Crystal; Space group; Case; Method; Remark; Static dielectric constant; lab value
BaAg2TiF8; P2/m; -0.75% biaxial strain in the (100) plane; r2SCAN; -; 10.0; -
Be4SO3; Amm2; -; PBEsol; -; 9.1; -
MgIn2SnO6 (magnesium indium tin oxide); #146; +1% axial strain in the [1-100] direction; r2SCAN; -; 11.3; -
In2Ga3AlP6; P-4m2; -; PBEsol; doubtful; 12.9; -
SrPb2Te3 (strontium lead telluride); #164; -; PBEsol; doubtful; 44.7; -
Ba6HfO8 (barium hafnium oxide); #225; 2 GPa; PBEsol; -; 23.9; -
Cs2NaP (cesium sodium phosphide); #194; -; PBEsol; doubtful; 12.4; -
CsKRbIrH6; #216; -; PBEsol; -; 9.4; -
CdSiN2; #122; 5 GPa; LDA; -; 10.4; -
Ca2LaTaO6 (calcium lanthanum tantalum oxide); #148; +1.6% (0001) biaxial strain; r2SCAN; -; 30.3; unstrained Ca2LaTaO6 (P21/c): static permittivity 23 (ceramic, at microwave frequency)
Na2ZnSiSe4; #82; -; r2SCAN; -; 9.0; -
YVO4; I41/amd; -; PBEsol; -; 11.6; static permittivity 9.9 (polycrystal, microwave dielectric measurement)
CaO (calcium oxide); #216; -; PBEsol; -; 7.1; CaO (Fm-3m): static permittivity 12.2 (single crystal, 298 K)
zinc-blende ZnSe; #216; -; LDA; doubtful; 10.1; static permittivity 9.1 (unclamped)
BaCaS2O8; #148; -; r2SCAN; -; 7.7; -
Na2LaO6I; #148; +2% equibiaxial strain in (11-20), other strain components zero; PBEsol; -; 22.7; -
Ca2IrH5 (calcium iridium hydride); #107; -; SOGGA; doubtful; 13.7; -
BaZnOSe; #186; -; r²SCAN+D3(BJ); -; 11.1; -
BaCdOPo; #186; +0.75% (10-10) biaxial strain; r2SCAN; doubtful; 13.2; -
Mg2GeO4; #74; 12 GPa; r2SCAN; -; 7.4; -
Fr2NbOF5; I4mm; -4.5% uniaxial strain along [100]; r2SCAN; -; 6.3; -
BaMgBiF; P4/nmm; -2% biaxial strain in the (001) plane; r²SCAN+D3(BJ); -; 13.9; -
Lu2BiAsO8; C2; -2.4% biaxial strain in the (001) plane; PBEsol; -; 18.1; -
Ba4TeSe3; #166; -; PBEsol; -; 13.7; -